DFT results

triclinic Ge<sub>6</sub>S<sub>3</sub>SeTe<sub>2</sub> [P1], Bi incorporated on the Te sublattice (site 1 of 2), 1 in 4 by GGA-PBEsol → lattice constant a 3.903 Å, b 7.575 Å, c-axis lattice parameter 10.06 Å, ⟨d<sub>NN</sub>⟩ (dopant site, 6-fold coordination) 2.961 Å, volume change per atom 0.517 %
orthorhombic MgSiN<sub>2</sub> [Pna2<sub>1</sub>] by HSE → lattice constant a 5.267 Å, b 6.448 Å, c-axis lattice parameter 4.980 Å [experiment: a = 5.282, b = 6.459, c = 4.986 Å (293 K, powder XRD, on the paper's own axes)]
Eu2GeSe4 [P21], La substituting for Eu (site 1 of 2), 1 in 8 by GGA-PBEsol → lattice constant a 6.775 Å, b 7.029 Å, c-axis lattice parameter 8.147 Å, ⟨d<sub>NN</sub>⟩ (dopant site, 7-fold coordination) 3.040 Å, volume change per atom 0.565 %
triclinic Mg<sub>4</sub>Sc<sub>4</sub>Sn<sub>4</sub>PN<sub>11</sub> [P1], close pair by HSE → lattice constant a 8.156 Å, b 8.177 Å, c-axis lattice parameter 10.63 Å, shortest P–P distance 3.499 Å